First-principles data

When Hf3Rh2Sn3 [P-62m] is calculated with r2SCAN, the distance between the nearest hafnium and rhodium atoms is 2.82 angstrom and the distance between the nearest rhodium and tin atoms is 2.84 angstrom.
When RbCeGaS4 [P2_1/m] is calculated with r2SCAN+rVV10 shifted to the HSE06 gap, the refractive index at 589 nm nearly normal to the ab plane is 2.74, the refractive index n along [010] at λ = 589 nm is 3.24 and the index of refraction at 9° to the a-axis for a wavelength of 589 nm is 3.13.
We ran r2SCAN shifted to the HSE06 gap on In2USnO8 [Cmmm] and found that its long-wavelength limit of the optical refractive index n∞ is 2.05, its ε∞ is 4.18, its refractive index at 589 nm is 2.10, its long-wavelength Δn is 0.162, its refractive-index anisotropy at 589 nm is 0.175 and its Abbe number (νd) is 26.
We ran r2SCAN on Sc6Ru5Sn [Immm] and found that its ε2 at 3 eV excluding the intraband (Drude) term is 15 and its ε2 at 5 eV excluding the intraband (Drude) term is 12.
When YMg3Pd4 [P4/mmm] is calculated with r2SCAN, the Vzz at the Y nucleus is 2.91 ×10²¹ V/m², the electric field gradient asymmetry η at the yttrium nucleus is 0.00, the Vzz at the Pd nucleus is 4.60 ×10²¹ V/m², the electric field gradient asymmetry η at the palladium nucleus is 0.95, the size of the Pd NMR quadrupolar coupling CQ is 73.5 MHz and the highest NQR transition frequency for Pd is 19.6 MHz.
We ran r2SCAN on Nb6WGa [Pm-3] (remark: metallic, and in good metals electrons carry most of the heat) and found that its Pugh ratio (K/G) is 2.52, its compressional wave velocity is 5.49 km/s, its transverse elastic wave velocity vt is 2.80 km/s, its Debye-averaged speed of sound is 3.14 km/s, its Debye temperature θD is 360 K and its minimum lattice thermal conductivity κ_min is 0.92 W/m·K.
We ran HSE06 on LaP6N12H4 [Aem2] and found that its calculated lowest direct bandgap is 1.39 eV.
We ran r2SCAN on Sc3AuAl3Sn2 [P-62m] and found that its K0 is 88 GPa.
When BaSr2Pt2 [P4/mbm] is calculated with r2SCAN, the Fermi-level density of states is 0.19 per eV per atom.
When Mn13Ga9 [C2/m] is calculated with r2SCAN, the calculated energy band gap is 0.00 eV.
When CoNi2RhIr [P2_1/m] is calculated with r2SCAN, the elastic stiffness constant C46 is 12.9 GPa.
We ran r2SCAN+rVV10 shifted to the HSE06 gap on Rb2AgCdBr5 [Cmc2_1] and found that its long-wavelength limit of the optical refractive index n∞ is 1.84, its ε∞ is 3.37, its refractive index at 589 nm is 1.88, its long-wavelength Δn is 0.014, its refractive-index anisotropy at 589 nm is 0.016 and its Abbe number (νd) is 26.
We ran r2SCAN+rVV10 on C6H22N4OS3Sn [P-1] and found that its average atomic basin volume of nitrogen from Bader analysis is 12.8 Å3, its average atomic basin volume of hydrogen from Bader analysis is 4.9 Å3, its average atomic basin volume of tin from Bader analysis is 18.0 Å3, its average atomic basin volume of carbon from Bader analysis is 7.6 Å3, its average atomic basin volume of oxygen from Bader analysis is 22.1 Å3 and its average atomic basin volume of sulfur from Bader analysis is 34.5 Å3.
When ordered BaTe0.25S0.75 [Cmmm] is calculated with r2SCAN+rVV10, the distance to the convex hull is 41 meV atom⁻¹, the E_coh is 4.90 eV per atom, the theoretical density is 4.56 g/cm3 and the formation energy E_f calculated with spin–orbit coupling (SOC) is -2.322 eV per atom.
We ran r2SCAN+rVV10 on CsTmCoS3 [Cmcm] and found that its net magnetic moment excluding 4f moments is 0.00 μB per formula unit.
We ran r2SCAN on RhPd14Ga [Amm2] and found that its volume is 14.8 Å3/atom.
We ran r2SCAN on Rh2Pt3Sn [Fddd] and found that its volume is 15.5 Å3/atom.
When Na3LiTeO5 [P-1] is calculated with r2SCAN, the effective electron mass at 25° to the [01−1] direction is 0.44 mₑ, the effective electron mass at 9° to the [1−1−1] direction is 0.51 mₑ and the electron effective mass along a direction 17° from [100] is 0.58 mₑ.
We ran r2SCAN on Zr12AlSn3 [P4/mmm] and found that its occupation n_5p per Sn atom is 3.1 and its Sn 5p-band center vs. EF (occupied states) is -3.07 eV.
When Y2ScHfN4 [P2/m] is calculated with r2SCAN, the average atomic basin volume of yttrium from Bader analysis is 12.7 Å3, the average atomic basin volume of scandium from Bader analysis is 9.1 Å3, the average atomic basin volume of hafnium from Bader analysis is 11.2 Å3 and the average atomic basin volume of nitrogen from Bader analysis is 14.4 Å3.
When Sr2ZrSnO6 [P2_1/c] is calculated with r2SCAN, the occupation n_2p per O atom is 5.1 and the DOS-weighted average of E − E_VBM over occupied O 2p states is -1.54 eV.
When quadruple perovskite DyCu3Fe4O12 [Im-3] is calculated with r2SCAN+U, the volume is 10.0 Å3/atom. Experimentally, DyCu3Fe4O12 (Im-3) has a volume of 9.78 Å³/atom (300 K, diffraction).
When CeIrAlH2 [P6_3/mmc] is calculated with r2SCAN, the λ_dip (reflectance) is 460 nm and the reflectance at the dip minimum is 26 %.
When Ag2CrF5 [Immm] is calculated with r2SCAN+U, the ∂Eg/∂p is -7.9 meV/GPa, the calculated ∂Eg/∂(ln V) is 0.50 eV, the calculated direct band gap deformation potential ∂Eg,dir/∂ln V is 0.50 eV, the logarithmic volume derivative of the magnetic moment is 0.03 and the B is 62.7 GPa.